Computed values

| Crystal | Symmetry | Case | Method | Volume [Å³ per atom] | experiment |
|---|---|---|---|---|---|
| Cd₅STe₄ | R3m | - | PET-OMat-S (machine-learned potential) | 34.2 | - |
| rhombohedral LaGaO3 | R-3c | - | GGA-PBE | 12.2 | volume 11.91 Å³/atom (diffraction) |
| MoNbS₃Se | P3m1 | - | PBE+D3(BJ) | 18.5 | - |
| O₆SnSr₂Zr | Fm-3m | - | r²SCAN | 13.9 | - |
| rock salt HfN | Fm-3m | - | DFT-LDA | 11.1 | volume 11.53 Å³/atom (diffraction) |
| PdSb₂ | Pa-3 | -2% uniaxial strain parallel to [110] | CHGNet 0.3.0 (machine-learned potential) | 23.6 | unstrained PdSb2 (Pa-3): volume 22.45 Å³/atom (diffraction) |
| AuCa₂N | Fm-3m | - | GGA-PBE | 19.7 | AuCa2N (Cmcm): volume 19.89 Å³/atom (diffraction) |
| CdMgS2 | P3m1 | - | GGA-PBEsol | 23.7 | - |
| Br₄GeSr₄ | P-43m | - | PET-OMat-S (machine-learned potential) | 41.9 | - |
| O₂Si | Pna2₁ | +3% uniaxial strain parallel to [001] | Tersoff (force field) | 15.9 | unstrained O2Si (P3221): volume 12.56 Å³/atom (diffraction) |
| MoSeTe | P-3m1 | - | PET-OMAD-S+D3(BJ) (machine-learned potential) | 20.7 | - |
| F₂Ni₄O₉Pb₂ | C2/m | - | PBE+U | 11.8 | - |